compound  space group  case  theory  remark  result  expt.
anti-CdI2-type dititanium monoxide  -  -  MACE-MPA-0 (machine-learned potential)  -  atomic volume 12 Å³ per atom  -
carborundum  #8  (010) surface plane, 5.8-Å-thick slab  PBEsol  -  mean NN distance 1.652 angstrom; film thickness measured between the outermost atomic centers 6.532 angstrom; minimum interatomic distance 1.388 angstrom  -
Sr₂Ca₂SiGe  #31  (100) surface plane, 7.4-Å-thick slab  PBEsol  -  ionization potential (IP) 3.0 eV  -
wurtzite GaSb  P63mc  (11-20) surface, 4.4 Å film  revPBE  -  computed band gap 1.4 eV  GaSb (P63mc): band gap 0.84 eV (nanostructure, monochromated valence EELS onset)
intermetallic Mg₅Au  #155  Ag replacing Au (Ag_Au), sublattice concentration 1/4  PBE  doubtful  D(E) averaged from about 0.4 eV below to about 0.4 eV above E_F 0.332 states/eV per atom  -
molybdenum monophosphide  #156  Te replacing P (Te_P), sublattice concentration 1/18  PET-OMAD-S (machine-learned potential)  -  ΔE_sub 3.3 eV  -
FeB-type titanium monosilicide  -  (100) surface plane, 9.7-Å-thick slab  PBE  -  D(E) averaged from about 0.2 eV below to about 0.2 eV above E_F 0.548 states/eV per atom  -
intermetallic TiTaAl₆  #65  Sn replacing Al (Sn_Al) (site 3 of 3), sublattice concentration 1/24  SevenNet-0 (machine-learned potential)  -  ΔE_sub 0.8 eV  -
calcium platinum oxide (CaPt₃O₄)  #223  neutral antisite Pt on the Ca sublattice (Pt_Ca), periodic cell with 32 atoms  PBE  -  D(E) averaged from about 0.4 eV below to about 0.4 eV above E_F 0.367 states/eV per atom  -
Sn₂SiGeO₈  #47  -  HSE06@PBE  -  computed band gap 3.0 eV  -
tungsten molybdenum telluride (WMoTe₄)  #187  Sc replacing Mo (Sc_Mo), sublattice concentration 1/4  r2SCAN+rVV10  -  ΔE_sub -0.7 eV  -
intermetallic Ca₄Li₅Al₃  #10  -  PBEsol  -  D(E) averaged from about 0.4 eV below to about 0.4 eV above E_F 0.595 states/eV per atom  -
mercury antimonide (HgSb₄)  #14  (001) surface plane, 19.1-Å-thick slab  PBE  -  workfunction 4.4 eV  -
CuPt-ordered InGaSb2  R3m  (11-20) surface, 4.5 Å film  PBE+D4  -  computed direct band gap 1.319 eV  bulk Ga0.5In0.5Sb (alloy, F-43m): band gap 0.43 eV
LiTiO2  I41/amd  neutral C interstitial, 32-atom cell, from the pure elements  r2SCAN  doubtful: it includes the strain energy of another functional's geometry  formation energy 4.8 eV  -
palladium niobium selenide (PdNb₂Se₆)  -  2D sheet  r2SCAN  -  D(E) averaged from about 0.4 eV below to about 0.4 eV above E_F 0.177 states/eV per atom  -
intermetallic PtNi₅  #12  -  MEAM (force field)  -  Hill-averaged shear modulus G_H 83.85 GPa; Young's modulus (Voigt–Reuss–Hill average) 220.8 GPa; Poisson's ratio (Voigt–Reuss–Hill average) 0.317; aggregate compressional wave velocity V_P 5.208 km/s; transverse sound velocity v_t of the polycrystalline aggregate 2.698 km/s; Debye temperature from elastic constants 395.6 K  -
rock-salt hafnium(III) nitride  -  (001) surface plane, 6.7-Å-thick slab  PBEsol  -  specific surface energy 1.7 J/m^2  -
intermetallic Hf₂Al₃  #43  (100) surface plane, 7.1-Å-thick slab  r2SCAN  -  workfunction 4.0 eV  -
o-hafnium(IV) oxide  #29  N replacing O (N_O) (3-fold site), x_N = 6.25%  PBEsol  -  computed max. energy gap near E_F 2.953 eV; computed E_gap (HOMO-LUMO) 0.796 eV  undoped HfO2 (phase not stated): band gap 5.65 eV (indirect)
CsCl-type MnRh  -  (110) surface plane, 8.4-Å-thick slab  LDA  -  computed band gap 0.0 eV  -
Sn₂CGe  #8  Al replacing Sn (Al_Sn) (next to 1 C), sublattice concentration 1/18  r2SCAN  -  ΔE_sub -0.9 eV  -
intermetallic Sc₂TiRu₃  #164  -  PBEsol  doubtful  D(E) averaged from about 0.4 eV below to about 0.4 eV above E_F 0.637 states/eV per atom  -
gallium aluminum nitride (Ga₃AlN₄)  #6  neutral antisite Al on the Ga sublattice (Al_Ga) (site 1 of 3), 32-atom cell, μ_i = μ_i(pure element)  PBEsol+D3(BJ)  doubtful: it includes the strain energy of another functional's geometry  formation energy -1.7 eV  -